Simulation summary

triclinic C₁₆H₈F₆O₆S₂ [P1̄, #2]
functional: HSE06+D3
unit cell dimension a: 5.833 Å
b: 8.601 Å
unit-cell edge length c: 9.639 Å
ρ: 1.832 g cm⁻³
average distance from each atom to its closest neighbor: 1.250 Å
shortest H–X distance (X in the first shell): 1.081 Å
experimental value: a = 5.801, b = 8.592, c = 9.705 Å (single crystal, 100 K, single-crystal X-ray diffraction, on the paper's own axes)

orthorhombic antimony trifluoride [Ama2, #40]
functional: rev-vdW-DF2
unit cell dimension a: 7.174 Å
ρ: 4.660 g cm⁻³
average distance from each atom to its closest neighbor: 2.019 Å
experimental value: a = 7.26, b = 7.46, c = 4.95 Å (diffraction, on the paper's own axes), density 4.38 g/cm³ (288 to 298 K)

monoclinic C₄H₂N₂O₄ [P2₁/c, #14]
functional: r2SCAN+D3(BJ)
unit cell dimension a: 4.999 Å
b: 8.576 Å
unit-cell edge length c: 6.427 Å
ρ: 2.052 g cm⁻³
average distance from each atom to its closest neighbor: 1.150 Å
interaxial angle β in the conventional cell: 123.4 degrees
experimental value: a = 5.163 Å (single crystal, 293 K, single-crystal X-ray diffraction, on the paper's own axes)

orthorhombic AuGe₂Sr [Cmcm, #63], +1% isotropic strain within the (001) plane
functional: r2SCAN meta-GGA
unit cell dimension a: 4.634 Å
b: 18.69 Å
unit-cell edge length c: 4.265 Å
ρ: 7.731 g cm⁻³
average distance from each atom to its closest neighbor: 2.769 Å
shortest Ge–X distance (X in the first shell): 2.527 Å

hexagonal Co₃GeHf₂ [P6₃/mmc, #194]
functional: GGA-PBEsol
unit cell dimension a: 4.966 Å
unit-cell edge length c: 7.613 Å
ρ: 12.39 g cm⁻³
average distance from each atom to its closest neighbor: 2.522 Å

rock-salt ScSe [Fm-3m], -1.5% biaxial strain in the (111) plane
functional: r2SCAN meta-GGA
unit cell dimension a: 5.447 Å
ρ: 5.096 g cm⁻³
average distance from each atom to its closest neighbor: 2.724 Å
shortest Sc–X distance (X in the first shell): 2.724 Å
maximum distance from Sc to its first-shell neighbors: 2.724 Å
out-of-plane strain ε⊥ for the (111) orientation: 1.755 %
experimental value: unstrained ScSe (NaCl type, Fm-3m): a = 5.398 Å (298 K)

TlAgMnSnBr6 [R3]
functional: r2SCAN meta-GGA
unit cell dimension a: 7.533 Å
unit-cell edge length c: 19.07 Å
ρ: 5.130 g cm⁻³
average distance from each atom to its closest neighbor: 2.784 Å

tetragonal MoPd₄ [I4/m, #87], +2% isotropic strain within the (001) plane
functional: r2SCAN meta-GGA
unit cell dimension a: 6.339 Å
unit-cell edge length c: 3.753 Å
ρ: 11.49 g cm⁻³
average distance from each atom to its closest neighbor: 2.717 Å
shortest Pd–X distance (X in the first shell): 2.717 Å
maximum distance from Pd to its first-shell neighbors: 2.917 Å

hexagonal N₃NbTa₂ [P6̄, #174], -0.75% isotropic strain within the (0001) plane
functional: r2SCAN meta-GGA
unit cell dimension a: 5.176 Å
unit-cell edge length c: 2.926 Å
ρ: 12.15 g cm⁻³
average distance from each atom to its closest neighbor: 2.073 Å
shortest N–X distance (X in the first shell): 2.027 Å
maximum distance from N to its first-shell neighbors: 2.175 Å

tetragonal FePd₉Zn₂ [P4/mmm, #123]
functional: GGA-PBEsol
unit cell dimension a: 3.844 Å
unit-cell edge length c: 11.50 Å
ρ: 11.18 g cm⁻³
average distance from each atom to its closest neighbor: 2.700 Å

orthorhombic C₆H₂Br₂N₂O [P2₁2₁2₁, #19], under an applied pressure of 4 GPa
functional: r2SCAN+D3(BJ)
unit cell dimension a: 3.674 Å
b: 6.288 Å
unit-cell edge length c: 26.31 Å
ρ: 3.037 g cm⁻³
average distance from each atom to its closest neighbor: 1.337 Å
shortest N–X distance (X in the first shell): 1.314 Å
experimental value: C6H2Br2N2O (P212121): a = 4.098, b = 6.553, c = 26.857 Å (200 K, diffraction, on the paper's own axes)

trigonal LaMnO₆Sb [P312, #149], under an applied pressure of 9 GPa
functional: GGA-PBEsol
unit cell dimension a: 5.062 Å
unit-cell edge length c: 5.017 Å
ρ: 6.138 g cm⁻³
average distance from each atom to its closest neighbor: 1.944 Å
shortest Mn–X distance (X in the first shell): 1.879 Å
maximum distance from Mn to its first-shell neighbors: 1.879 Å

orthorhombic AlGeHf [Cmcm, #63]
functional: r2SCAN meta-GGA
unit cell dimension a: 3.842 Å
b: 14.44 Å
unit-cell edge length c: 3.821 Å
ρ: 8.711 g cm⁻³
average distance from each atom to its closest neighbor: 2.720 Å
shortest Hf–X distance (X in the first shell): 2.725 Å

CrFeIr2 [Pmmm]
functional: r2SCAN meta-GGA
unit cell dimension a: 2.789 Å
b: 3.467 Å
unit-cell edge length c: 5.604 Å
ρ: 15.09 g cm⁻³
average distance from each atom to its closest neighbor: 2.629 Å

tetragonal Li₁₀P₂S₁₂Si [P4₂mc, #105]
functional: HSE06 hybrid DFT
unit cell dimension a: 8.747 Å
unit-cell edge length c: 12.54 Å
ρ: 1.884 g cm⁻³
average distance from each atom to its closest neighbor: 2.210 Å

Al4N2AsSb [Pmm2], +1% biaxial strain in the (100) plane
functional: r2SCAN meta-GGA
remark: doubtful: the k-mesh, or the interpolation on it, may be too coarse
unit cell dimension a: 3.313 Å
ρ: 4.143 g cm⁻³
average distance from each atom to its closest neighbor: 2.096 Å
shortest Sb–X distance (X in the first shell): 2.615 Å
maximum distance from Sb to its first-shell neighbors: 2.757 Å
out-of-plane strain ε⊥ for the (100) orientation: -0.707 %

LuScCu2O2Se2 [P4mm], -4.5% uniaxial strain along [110]
functional: r2SCAN meta-GGA
unit cell dimension a: 3.696 Å
unit-cell edge length c: 8.849 Å
ρ: 7.390 g cm⁻³
average distance from each atom to its closest neighbor: 2.305 Å
shortest O–X distance (X in the first shell): 2.093 Å
maximum distance from O to its first-shell neighbors: 2.186 Å

rhombohedral Mo₅Ta₂ [R3̄m, #166]
functional: r2SCAN meta-GGA
unit cell dimension a: 4.507 Å
unit-cell edge length c: 19.43 Å
ρ: 12.27 g cm⁻³
average distance from each atom to its closest neighbor: 2.721 Å
shortest Ta–X distance (X in the first shell): 2.758 Å
maximum distance from Ta to its first-shell neighbors: 3.181 Å

orthorhombic Au₆LuY [Pmm2, #25]
functional: r2SCAN meta-GGA
unit cell dimension a: 4.984 Å
b: 6.132 Å
unit-cell edge length c: 5.086 Å
ρ: 15.44 g cm⁻³
average distance from each atom to its closest neighbor: 2.937 Å
shortest Y–X distance (X in the first shell): 2.982 Å

rhombohedral ordered Mg₀.₂₅Zn₀.₇₅S₀.₅Se₀.₅ [R3m, #160]
functional: r2SCAN meta-GGA
unit cell dimension a: 3.947 Å
unit-cell edge length c: 38.96 Å
ρ: 4.194 g cm⁻³
average distance from each atom to its closest neighbor: 2.401 Å

OII-hafnium oxide, under uniaxial strain of +1% in the [010] direction
functional: r2SCAN meta-GGA
unit cell dimension a: 5.505 Å
b: 3.333 Å
unit-cell edge length c: 6.423 Å
ρ: 11.86 g cm⁻³
average distance from each atom to its closest neighbor: 2.126 Å
shortest Hf–X distance (X in the first shell): 2.124 Å
experimental value: unstrained HfO2 (tetragonal, P42/nmc): density 10.01 g/cm³ (theoretical density)

orthorhombic Co₄Ga₃Mn [Pmmm, #47]
functional: GGA-PBEsol
unit cell dimension a: 2.881 Å
b: 4.001 Å
unit-cell edge length c: 8.002 Å
ρ: 8.998 g cm⁻³
average distance from each atom to its closest neighbor: 2.449 Å
shortest Mn–X distance (X in the first shell): 2.463 Å

cubic AlLi₂Pt [F4̄3m, #216]
functional: GGA-PBEsol
unit cell dimension a: 5.993 Å
ρ: 7.280 g cm⁻³
average distance from each atom to its closest neighbor: 2.595 Å
experimental value: a = 5.996 Å (diffraction)

hexagonal Ga₂PbPt₂ [P6₃/mmc, #194]
functional: r2SCAN meta-GGA
unit cell dimension a: 4.106 Å
unit-cell edge length c: 13.29 Å
ρ: 12.61 g cm⁻³
average distance from each atom to its closest neighbor: 2.602 Å

monoclinic NbPtTaTe₆ [Cm, #8], -1.5% isotropic strain within the (001) plane
functional: r2SCAN+rVV10
unit cell dimension a: 13.52 Å
b: 3.532 Å
unit-cell edge length c: 11.26 Å
ρ: 8.524 g cm⁻³
average distance from each atom to its closest neighbor: 2.710 Å
shortest Te–X distance (X in the first shell): 2.616 Å

monoclinic strontium orthostannate [P2₁/c, #14], under uniaxial strain of +0.8% in the [010] direction
functional: r2SCAN meta-GGA
unit cell dimension a: 6.113 Å
b: 7.543 Å
unit-cell edge length c: 11.10 Å
ρ: 5.122 g cm⁻³
average distance from each atom to its closest neighbor: 2.110 Å
shortest O–X distance (X in the first shell): 1.942 Å

β-tellurium dioxide, under an applied pressure of 2 GPa
functional: HSE06+D3
unit cell dimension a: 5.292 Å
b: 5.582 Å
unit-cell edge length c: 11.98 Å
ρ: 5.991 g cm⁻³
average distance from each atom to its closest neighbor: 1.897 Å
shortest Te–X distance (X in the first shell): 1.892 Å
experimental value: TeO2 (Pbca): a = 5.464, b = 5.607, c = 12.035 Å (diffraction, on the paper's own axes); TeO2 (tellurite, Pbca) at ambient pressure: density 5.9 g/cm³

monoclinic InLa₂O₆Sc [P2₁/c, #14], under an applied pressure of 3 GPa
functional: HSE06 hybrid DFT
unit cell dimension a: 8.121 Å
b: 5.656 Å
unit-cell edge length c: 5.829 Å
ρ: 6.618 g cm⁻³
average distance from each atom to its closest neighbor: 2.158 Å
shortest La–X distance (X in the first shell): 2.364 Å

orthorhombic Co₂CrMnZr₂ [Cmcm, #63], +1.5% isotropic strain within the (100) plane
functional: GGA-PBEsol
remark: doubtful
unit cell dimension a: 4.956 Å
b: 8.611 Å
unit-cell edge length c: 7.901 Å
ρ: 8.023 g cm⁻³
average distance from each atom to its closest neighbor: 2.560 Å
shortest Cr–X distance (X in the first shell): 2.414 Å

orthorhombic BeSeTeZn [Pmm2, #25]
functional: HSE06 hybrid DFT
unit cell dimension a: 3.971 Å
b: 4.006 Å
unit-cell edge length c: 5.708 Å
ρ: 5.139 g cm⁻³
average distance from each atom to its closest neighbor: 2.384 Å

orthorhombic B₄CoFe₂Ni [Amm2, #38], +0.5% isotropic strain within the (010) plane
functional: GGA-PBEsol
unit cell dimension a: 6.043 Å
b: 2.813 Å
unit-cell edge length c: 7.263 Å
ρ: 7.331 g cm⁻³
average distance from each atom to its closest neighbor: 1.963 Å
shortest B–X distance (X in the first shell): 1.831 Å

orthorhombic Fe₃Ni₂Pd₂Pt [Amm2, #38], -1% isotropic strain within the (010) plane
functional: GGA-PBEsol
unit cell dimension a: 2.605 Å
b: 14.92 Å
unit-cell edge length c: 5.140 Å
ρ: 11.51 g cm⁻³
average distance from each atom to its closest neighbor: 2.510 Å
shortest Fe–X distance (X in the first shell): 2.439 Å